When CsBrF2 (space group R-3m) (biaxial ε∥ = -1.5%, (0001) plane) is calculated with DFT-r2SCAN, the static dielectric constant is 6.5. We ran DFT-r2SCAN on CaZnHf2O6 (space group Imm2) and found that its static dielectric constant is 30.9. Experimentally, unstrained MgGeO3 (Pbca) has a static permittivity of 6.8 (polycrystal, microwave dielectric measurement). We ran DFT-r2SCAN on post-perovskite MgGeO3 (space group Cmcm) (biaxial ε∥ = -0.5%, (100) plane) and found that its static dielectric constant is 18.7. We ran GAM on Na2TlNbO4 (space group I-42m) (-3% biaxial strain in the (001) plane, other dimensions held) and found that its static dielectric constant is 16.8. Experiment gives YInO3 (hexagonal, P63cm) a static permittivity of 10 (298 K, impedance analysis). When YInO3 (space group Pna21) is calculated with DFT-PBEsol, the static dielectric constant is 20.2. We ran r2SCAN+D3(BJ)-ATM on NaAl2BiO6 (space group R3) (keeping the NaTi2BiO6 lattice) (remark: doubtful) and found that its static dielectric constant is 16.4. When K2MgBrClI2 (space group Immm) is calculated with r2SCAN+D4, the static dielectric constant is 7.9. We ran DFT-PBEsol on Mg2BeHgZn2Te6 (space group C2) (+4.5% shear, axes [100] and [010]) (remark: doubtful) and found that its static dielectric constant is 11.4. When KMgCuSe2 (space group P2/c) (at 2 GPa) is calculated with DFT-r2SCAN, the static dielectric constant is 9.6. We ran BLYP on LiTiRhPb (space group F-43m) (remark: doubtful) and found that its static dielectric constant is 43.7. When CsKMg2Sb2 (space group P4mm) is calculated with DFT-PBEsol (remark: doubtful), the static dielectric constant is 12.8. When RbYRuH6 (space group F-43m) (keeping the KYRuH6 lattice) is calculated with DFT-PBEsol, the static dielectric constant is 20.8. We ran DFT-PBEsol on CsBaF3 (space group R3c) and found that its static dielectric constant is 9.4. Experiment gives Ca2LaNbO6 (P21/c) a static permittivity of 23 (ceramic, at microwave frequency). When Ca2LaNbO6 (space group R3) is calculated with DFT-PBEsol, the static dielectric constant is 21.8. We ran DFT-r2SCAN on SrHOBr (space group P63mc) and found that its static dielectric constant is 6.4. We ran r2SCAN+D3(BJ)-ATM on LiAgTa2O6 (space group R3) and found that its static dielectric constant is 52.7. We ran DFT-PBEsol on KInMo2O8 (space group P-3m1) and found that its static dielectric constant is 7.3. When AgCuAl2O4 (space group P-6m2) (biaxial ε∥ = -3.6%, (0001) plane) is calculated with DFT-r2SCAN, the static dielectric constant is 10.0. We ran r2SCAN+D3(BJ) on ordered BaTe0.75Se0.25 (space group Pm-3m) (keeping the Ba4PoTe3 lattice) and found that its static dielectric constant is 16.4. When CaSiTeO6 (space group P-6c2) is calculated with DFT-PBEsol, the static dielectric constant is 9.4. We ran DFT-PBEsol on SnHfSi2O8 (space group Cmm2) and found that its static dielectric constant is 23.4. When ordered Mg0.2Cd0.8Te (space group I-4m2) is calculated with DFT-r2SCAN, the static dielectric constant is 9.9. We ran DFT-PBEsol on BaB2SiS6 (space group P1) and found that its static dielectric constant is 10.7. When unstrained ZnTe (zincblende, F-43m) is measured, the static permittivity is 10.4. We ran DFT (LDA) on ZnTe (space group F-43m) (+2.25% shear strain between [001] and [110]) (remark: doubtful) and found that its static dielectric constant is 11.3.